DFT results

crystal & symmetry & system & theory & remark & result & measured \\
\hline
Sr2PbSe3 & I4/mmm & - & an optimally tuned hybrid with spin-orbit coupling & - & theoretical band gap Eg 1.58 eV & - \\
LiCu2P2 & I4/mmm, No. 139 & wavelength: 633, thickness: 10 & PBE & - & 633 nm reflectivity 32 %; −ε′/ε″ (633 nm) 0.00; L* value 69; a* (CIE 1976 L*a*b*) -7; color coordinate b* -2; C* (CIE L*C*h) 8 & - \\
LiEr3SiS7 & P63, No. 173 & - & r2SCAN+rVV10 & - & average volume per atom 19.2 Å³ per atom & - \\
Ba(N3)2 & P21/m, No. 11 & - & r2SCAN & - & static dielectric constant κ 6.9 & static permittivity = 7.7 \\
SmO(OH) & P21 & - & r2SCAN & - & average volume per atom 12.0 Å³ per atom & - \\
ScCrC2 & P63/mmc, No. 194 & compare: elements & RPBE & - & V0 (RPBE) 10.54 Å³ per atom; E_form (GGA-RPBE) -0.298 eV/atom; largest atomic magnetic moment calculated with the RPBE functional 0.00 μB & - \\
L21 Cu2ZrAl & - & - & PBE & - & heat of formation -0.37 eV/atom & - \\
K4TiWP4 & I222 & - & HSE06 & - & theoretical lowest direct bandgap 0.98 eV & - \\
Li3UO4 & Pm-3m, No. 221 & - & r2SCAN+U & - & highest magnetic moment on any atom 0.92 μB; saturation magnetization 0.00 T; energy gain of the FM state over the most stable alternative spin configuration -13 meV per magnetic atom & - \\
Zn2GaTaN4 & I-4, No. 82 & temperature: 300 & Boltzmann equation in PET-MAD, on a structure that the potential relaxed and DFT didn't & - & directionally averaged lattice contribution to the thermal conductivity at 300 K (MLFF + BTE) 54.12 W m⁻¹ K⁻¹; largest principal value of the lattice thermal conductivity tensor at 300 K (machine learning interatomic potential, phonon BTE) 56.78 W m⁻¹ K⁻¹; phonon thermal conductivity κph in the direction where it is lowest, from the Boltzmann equation with an ML potential at 300 K 52.79 W m⁻¹ K⁻¹; κL anisotropy (max/min) at 300 K from the phonon BTE with an ML potential 1.08; isotropic average of κl at 300 K in the absence of isotopic disorder (MLFF-based Boltzmann transport calculation) 57.92 W m⁻¹ K⁻¹; average phonon linewidth-to-frequency ratio at 300 K from the Boltzmann transport equation with a machine-learned interatomic potential 0.5 % & - \\
TaVAl6 & Cmmm, No. 65 & - & r2SCAN & - & magnetic moment 0.00 μ_B/atom & - \\
NaZnP & Pnma, No. 62 & - & HSE06 & - & magnetic moment 0.00 μ_B/atom & - \\
Ca2Pt2Si & Fdd2, No. 43 & - & r2SCAN, from the optical spectrum & - & free-carrier plasma energy 2.82 eV & - \\
SnSO4 & P21/m, No. 11 & - & r2SCAN+rVV10 & - & average volume per atom 14.5 Å³ per atom & SnSO4 (Pnma): volume = 13.87 Å³/atom (diffraction) \\
ZnIn2Te4 & I-4, No. 82 & - & PBEsol & without LO-TO splitting & highest optical phonon frequency at Γ 182 cm^-1 & highest zone-centre phonon = 171 cm⁻¹ (far-infrared reflectivity) \\
CsLuF4 & Cmcm, No. 63 & - & r2SCAN & - & theoretical lowest direct bandgap 6.29 eV & - \\